formula, symmetry, system, method, remark, result, lab value
aluminum arsenide, -, "(110) slab, ca. 14 Å thick, outermost arsenic exchanged for phosphorus", PBE+D3(BJ), -, electron affinity 4.5 eV, -
PtCu₄Al₂, R3m, -, DFT-PBEsol, -, density of states within about 0.4 eV of the Fermi level 0.344 states/eV per atom, -
LaSbTe, P4/nmm, "(100) surface, 6.6 Å film", DFT-PBEsol, -, work function 4.4 eV, -
Rh, Fm-3m, "(001) surface, 15.2 Å film", MEAM (force field), -, surface energy 2.9 J/m², -
TaVP₂, Imm2, "(100)-oriented surface, slab thickness = 4.9 Å", DFT-PBE, -, mean distance to the nearest neighbour 2.381 Å; distance between the film's outermost nuclei 3.257 Å; shortest distance between two atoms 2.243 Å, -
cesium tetrabromoaluminate, Pnma, "(001)-oriented surface, slab thickness = 5.1 Å", HSE06@PBE, -, calculated smallest direct gap 5.644 eV, -
hexagonal lanthanum oxysulfide, -, "(11-20)-oriented surface, slab thickness = 8.0 Å", PBE+D3(BJ), doubtful: it includes the strain energy of another functional's geometry, surface energy 1.1 J/m², -
lutetium nitride, Fm-3m, "(001)-oriented surface, slab thickness = 11.9 Å", DFT-PBE, -, electron affinity 3.1 eV, -
TiCoGe, P-62m, -, AM05, -, net moment 0.0 μB per atom, -
ordered W₀.₅Mo₀.₅Si₂, Cmme, "(110)-oriented surface, slab thickness = 5.9 Å", DFT-PBE, -, mean distance to the nearest neighbour 2.434 Å; distance between the film's outermost nuclei 5.449 Å; shortest distance between two atoms 2.332 Å, -
Zr₄PtPd₃Si₃Ge, Pm, -, hybrid DFT (HSE06), -, calculated band gap 0.0 eV, -
chromium(III) sulfide, R-3, "neutral B at an interstitial site (Bᵢ), 30 atoms per supercell", SCAN, -, largest spin moment on one atom 2.928 μB, -
ordered Sc₀.₇₅In₀.₂₅N, C2/m, -, DFT-PBEsol, -, lattice constant a 20.95 Å; lattice constant b 3.200 Å; lattice constant c 5.539 Å; β of the conventional cell 95.39 °, -
ordered In₀.₄Ga₀.₆P₀.₆As₀.₄, Cm, "neutral P-site vacancy (VP) (next to 1 Ga and 3 In), 30 atoms per supercell, pure elements as reference", DFT-PBE, -, defect formation energy 2.4 eV, -
indium nitride, -, "(110) slab, thickness ≈ 8 Å", DFT-PBE, -, density of states within about 0.2 eV of the Fermi level 0.232 states/eV per atom, -
ordered SrZr₀.₅Ti₀.₅O₃, I4/m, -, DFT-PBEsol, -, density 5.340 g/cm³; mean distance to the nearest neighbour 2.099 Å; lattice constant a 5.619 Å; lattice constant c 8.085 Å; mean distance from Ti to its 6 nearest neighbours 1.961 Å; mean distance from Zr to its 6 nearest neighbours 2.078 Å, -
CaPd₂Ge₂, I4/mmm, "(100)-oriented surface, slab thickness = 6.5 Å", DFT-PBE, -, calculated band gap 0.0 eV, "bulk CaPd2Ge2 (I4/mmm): band gap 0 eV (a metal, no gap)"
ordered Hf₁.₅Ti₁.₅CrN₄, Immm, -, PET-OMat-S (machine-learned potential), -, volume 10 Å³ per atom, -
CoPtAl₂, P4/mmm, -, SevenNet-0 (machine-learned potential), without LO-TO splitting, top optical phonon 347 cm⁻¹, -
Cd₆S₅Se, P3m1, -, PBEsol+D3, -, calculated widest gap near the Fermi level 0.929 eV; calculated gap between filled and empty levels 0.929 eV, -
Ga3Al2InN6, P31m, -, DFT-PBEsol, -, mean electron mass 0.20 electron masses, -
Mg₂Zn₄S₃Te₃, P3m1, "Sb atom occupying a S lattice site (SbS) (site 2 of 3), substitution level 1/9", PBEsol+D3, "doubtful: the moment doesn't fit the electron count, so bands are partly filled on this k-mesh", net spin moment of the cell 0.549 μB; largest spin moment on one atom 0.183 μB, -
ZrGeO4, I-4m2, "Nb substituting for Zr, 1 in 5", DFT-PBEsol, "doubtful: the moment doesn't fit the electron count, so bands are partly filled on this k-mesh", net spin moment of the cell 0.778 μB; largest spin moment on one atom 0.269 μB, -
SnGeSTe, R3m, "(11-20) surface, 6.2 Å film", HSE06@PBE, -, calculated band gap 0.8 eV, -
AuIn2, Fm-3m, "(111) surface, 3.9 Å film", DFT-PBE, -, mean distance to the nearest neighbour 2.837 Å; distance between the film's outermost nuclei 1.552 Å; shortest distance between two atoms 2.837 Å, -
Y₂AlSnGe₂, C2/m, "(100)-oriented surface, slab thickness = 10.4 Å", DFT-PBE, -, work function 3.1 eV, -
RuNi, P4/mmm, "(110)-oriented surface, slab thickness = 16.5 Å", SevenNet-l3i5 (machine-learned potential), -, surface energy 2.2 J/m², -
ordered Ga₀.₄Al₀.₆P₀.₆As₀.₄, Cm, -, PET-OMAD-S (machine-learned potential), -, volume 21 Å³ per atom, -
InAlPAs, P3m1, -, HSE06@PBE, -, calculated band gap 1.4 eV, -
ordered GaSe₀.₅S₀.₅, Pmn2₁, -, DFT (r2SCAN), -, calculated smallest direct gap 2.147 eV, -
TiNiGe₂, Pmn2₁, "(100)-oriented surface, slab thickness = 7.7 Å", DFT (LDA), -, density of states within about 0.2 eV of the Fermi level 0.623 states/eV per atom, -
B4 zinc oxide, -, "(10-10)-oriented surface, slab thickness = 5.6 Å", MACE-MPA-0 (machine-learned potential), -, surface energy 0.8 J/m², -